DFT results

- ordered Cd0.5Zn0.5O (#156), (11-20) surface, 3.4 Å film: PBE mean distance to the nearest neighbour 1.938 Å, distance between the film's outermost nuclei 1.723 Å, shortest distance between two atoms 1.884 Å
- Au, film, in (111) orientation,, about 12 Å thick, with Cu for the outermost Au: PBEsol density of states within about 0.2 eV of the Fermi level 0.328 states/eV per atom
- C2SiZr (#160), Ga substitutional on Si (Ga_Si), 1 in 7: MACE-MPA-0 (machine-learned potential) substitution energy 0.40 eV
- zincblende Si0.5Ge0.5, (110) surface, 5.9 Å film, hydrogen-capped: PBE electron affinity 3.20 eV
- GeSiW (#65): PBE formation energy -0.10 eV per atom
- AuSn2 (#225), (111) surface, 3.8 Å film: revPBE (remark: doubtful) density of states within about 0.2 eV of the Fermi level 0.554 states/eV per atom
- ordered InSe0.5S0.5 (#156), atomically thin sheet, 1 layer: PBE (remark: doubtful) ionization energy 6.30 eV
- Sn2S3Se (Imm2), N substituting for S (site 3 of 3), 1 in 12: r2SCAN+rVV10 (remark: doubtful: it includes the strain energy of another functional's geometry) substitution energy 2.74 eV
- ordered ZnSn0.5Si0.25Ge0.25N2 (#1): PET-MAD-S 1.6+D3(BJ) (machine-learned potential) volume 12.0 Å³ per atom
- Cr2O4Zn (#141): r2SCAN lattice constant a 5.915 Å, lattice constant c 8.268 Å; vs experiment: a = 5.888, c = 8.309 Å (5.4 K, synchrotron X-ray powder diffraction)
- tetragonal rutile O2Sn, (001) surface, 8.0 Å film: LDA ionization energy 6.77 eV; vs experiment: O2Sn (P42/mnm): ionisation energy = 8.6 eV
- WGe2 (I4/mmm), (001) surface, 12.3 Å film: SevenNet-0 (machine-learned potential) surface energy 0.13 J/m²
- ordered InP0.4As0.6 (#8), C substitutional on P (C_P) (site 2 of 2), 1 in 6: PET-OMAD-S (machine-learned potential) substitution energy 3.15 eV
- hexagonal InN, (11-20) surface, 5.3 Å film: RPBE calculated smallest direct gap 0.465 eV; vs experiment: bulk InN (P63mc): band gap = 0.7 eV (approximate)
- Ge4Te3S (Pm-3m): MACE-MPA-0 (machine-learned potential) (remark: doubtful: the cell and its end members may not have kept one structure) energy of mixing from GeS and GeTe in the Fm-3m structure 41.67 meV/atom
- ordered Cd0.5Zn0.5S0.5Se0.5 (#156), neutral vacancy on the Se sublattice (V_Se) (next to 3 Cd and 1 Zn), 32-atom cell: PBE mean outward shift of the defect site's first shell of neighbours -0.291 Å, largest shift of a host atom 0.554 Å
- ordered Cd0.5Zn0.5S (#160): PBE lattice constant a 4.004 Å, lattice constant c 19.82 Å, density 4.380 g/cm³, mean distance to the nearest neighbour 2.407 Å, shortest distance between two atoms 2.346 Å
- pyrargyrite (Ag3SbS3) (R3c), As substituting for Sb, 1 in 6: LDA (remark: doubtful: it includes the strain energy of another functional's geometry) substitution energy 0.14 eV
- O6RbW2 (#225), neutral W self-interstitial (W_i), 36-atom cell: PBEsol density of states within about 0.4 eV of the Fermi level 0.342 states/eV per atom
- MgSiN2 (R-3m), (11-20) surface, 8.5 Å film: r2SCAN mean distance to the nearest neighbour 1.839 Å, distance between the film's outermost nuclei 8.158 Å, shortest distance between two atoms 1.721 Å
- NZr (#194), (11-20) surface, 11.1 Å film: WC work function 3.73 eV; vs experiment: NZr (Fm-3m): work function = 3.9 eV
- InMg (#123), (110) surface, 18.3 Å film: PBEsol surface energy 0.68 J/m²
- ordered InP0.8Sb0.2 (#160), (11-20) surface, 4.2 Å film: vdW-DF-cx calculated band gap 1.69 eV
- RbAuS (Cmcm), (100) surface, 16.5 Å film: r2SCAN ionization energy 4.30 eV
- Bi2O2Se (#139), (101) surface, 3.7 Å film: PBEsol+D3 (remark: doubtful: it includes the strain energy of another functional's geometry) surface energy 0.81 J/m²
- Na3SI (Pm-3m): WC bulk modulus 20 GPa
- ordered In0.5Ga0.25Al0.25N (#8), (010) surface, 6.7 Å film: PBE electron affinity 4.45 eV
- GeSi5 (Imm2), (100) surface, 5.8 Å film, hydrogen-capped: HSE06@PBE electron affinity 3.03 eV
- Na2CuTiS4 (P-6m2), neutral Cu vacancy, 32-atom cell: vdW-DF-cx density of states within about 0.4 eV of the Fermi level 0.621 states/eV per atom
- Fe3Ni2 (#166), (0001) surface, 4.1 Å film: PBEsol density of states within about 0.2 eV of the Fermi level 1.210 states/eV per atom, spin polarisation near the Fermi level -75.80 %, largest spin moment on one atom 2.766 μB
- CoCu (P-6m2), (11-20) surface, 7.4 Å film: MACE-MPA-0 (machine-learned potential) surface energy 1.81 J/m²
- ordered Ta0.5Nb0.5As0.5P0.5 (#44), (010) surface, 3.4 Å film: PBEsol density of states within about 0.2 eV of the Fermi level 0.656 states/eV per atom